According to r2SCAN+rVV10, LaPtSbO6 (P-31m) (remark: doubtful: it includes the strain energy of another functional's geometry) has an energy relative to the P312 order of 54.11 meV/atom.
At the DFT-HSE06 level, KLaHf2O6 (P4/mmm) shows a calculated band gap of 4.99 eV.
At the PET-MAD-S 1.6 (machine-learned potential) level, TlSbF6 (R-3m) (C2/m starting geometry) shows an elastic constant C44 of 5.21 GPa, an energy relative to the R-3m structure of 0.01 meV/atom, a Poisson's ratio (Hill average) of 0.301, a longitudinal speed of sound in a polycrystal of 2.424 km/s, a transverse speed of sound in a polycrystal of 1.293 km/s and an elastic Debye temperature of 167.7 K.
At the MACE-MPA-0 (machine-learned potential) level, Cd3Zn3S2Se4 (Cm) shows a bulk modulus of 50 GPa.
At the DFT-HSE06 level, In3TiSn2O6 (C2/m) (ordered C2/m structure with 67% unlike-atom pairs) (remark: doubtful) shows a spin polarisation near the Fermi level of -7.28 %.
According to DFT-r2SCAN, Cr3Ir4 (I4/mmm) has a density of states within about 0.2 eV of the Fermi level of 0.898 states/eV per atom.
At the MACE-MPA-0 (machine-learned potential) level, Cd2InSn (P21/m) shows an energy of formation of 0.04 eV per atom.
According to DFT-r2SCAN, KNa2Bi (Pmmn) has a calculated smallest direct gap of 0.296 eV.
At the DFT-r2SCAN level, Ga4In3P5As2 (R3m) (-3% biaxial strain parallel to (0001)) shows a volume of 22.2 Å³ per atom.
At the DFT-PBEsol level, Al5P4Sb (R3m) shows an energy of formation of -0.43 eV per atom.
According to MACE-MPA-0+D3(BJ) (machine-learned potential), Zn2Pb2GeO8 (C2/m) has a volume of 13.4 Å³ per atom.
At the DFT-HSE06 level, AuAgCu6In4 (P3m1) shows a density of states within about 0.4 eV of the Fermi level of 0.199 states/eV per atom.
According to PET-MAD-S 1.6 (machine-learned potential), Zn3CdGa2N2O4 (P1) (ε_[100] = +0.75%, uniaxial) has a volume of 12.3 Å³ per atom.
According to DFT-HSE06, Ca2HfGeO6 (I4/m) has a volume of 11.5 Å³ per atom.
At the HSE06+D3 level, CH4 (I-43m) (remark: without LO-TO splitting) shows a top optical phonon of 3165 cm⁻¹.
According to DFT-r2SCAN, LiVPtZn (F-43m) (remark: doubtful: the gap is so narrow that the bands may be inverted) has a hole mass (harmonic mean over directions) of 0.211 m_e.
According to MACE-MPA-0+D3(BJ) (machine-learned potential), Hf4ZrS6Se4 (P3m1) (0.5 GPa) has a volume of 22.3 Å³ per atom.
According to DFT-r2SCAN, KNaBeGeCl6 (R3) (-2% biaxial strain in the (0001) plane) has a mean electron mass of 1.59 electron masses.
At the PET-OMAD-S (machine-learned potential) level, CsO3I (R3m) shows a volume of 19.5 Å³ per atom. Experimentally, CsO3I (R3m) has a volume of 20.37 Å³/atom (296 K, diffraction).
According to EV93, C22H8S6 (P-1) (1 GPa) has a calculated band gap of 1.00 eV.
According to DFT-PBEsol, Li4MnVAs3O12 (P1) has a calculated band gap of 0.00 eV.
At the optB88-vdW level, La2YIn3Te6 (C2/m) (remark: doubtful) shows a mean electron mass of 0.66 electron masses.
According to SevenNet-0 (machine-learned potential), PbHg2SeTe2 (P3m1) has an elastic constant C44 of 3.75 GPa, a Poisson's ratio (Hill average) of 0.409, a longitudinal speed of sound in a polycrystal of 2.352 km/s, a transverse speed of sound in a polycrystal of 0.923 km/s and an elastic Debye temperature of 92.88 K.
At the PET-OMat-S+D3(BJ) (machine-learned potential) level, Ca2PbI6 (P-31m) shows a shear modulus (Hill average) of 7.16 GPa, a Young's modulus (Hill average) of 18.26 GPa, an elastic constant C11 of 29.01 GPa, an elastic constant C12 of 8.48 GPa, an elastic constant C13 of 8.09 GPa and an elastic constant C33 of 17.91 GPa.
At the DFT-r2SCAN level, Mn3Cr5Fe3Si5 (R3m) (+1.5% biaxial strain parallel to (0001)) (remark: doubtful: the cells may be in different spin or electronic states, so their differences needn't come from the stated change) shows a density of states within about 0.4 eV of the Fermi level of 0.602 states/eV per atom.
At the DFT-PBEsol level, YScTl2Se4 (P2/m) shows a hole mass (harmonic mean over directions) of 0.219 m_e, a shear modulus (Hill average) of 27.37 GPa, a Young's modulus (Hill average) of 68.78 GPa, a Poisson's ratio (Hill average) of 0.256 and a longitudinal speed of sound in a polycrystal of 3.519 km/s.
At the HSEsol level, Cu4AgAl5 (P4/mmm) (ε_[110] = -2.4%, uniaxial) (remark: doubtful: it relaxed to a cell whose proportions differ from the given one's by over 8%) shows a volume of 13.6 Å³ per atom.
At the HSEsol level, TiNi2Al (Fm-3m) shows a calculated band gap of 0.00 eV. In experiments on it, the band gap is 0 eV (Heusler, a metal, no gap).
According to rev-vdW-DF2, Ga3AlTeSe3 (P3m1) (at 4 GPa) has a volume of 23.9 Å³ per atom.
At the r2SCAN+rVV10 level, MnPtZn2 (I4/mmm) (3 GPa) shows a calculated band gap of 0.00 eV.
At the SCAN+rVV10 level, Mo4Co3Ir (Pmm2) (2 GPa) shows a density of states within about 0.2 eV of the Fermi level of 0.872 states/eV per atom.
According to DFT (LDA), CuZr2Sb3 (P-4m2) (-1% biaxial strain parallel to (001)) has a volume of 20.9 Å³ per atom. In experiments on unstrained CuZr2Sb3 (P-4m2), the volume is 22.51 Å³/atom (diffraction).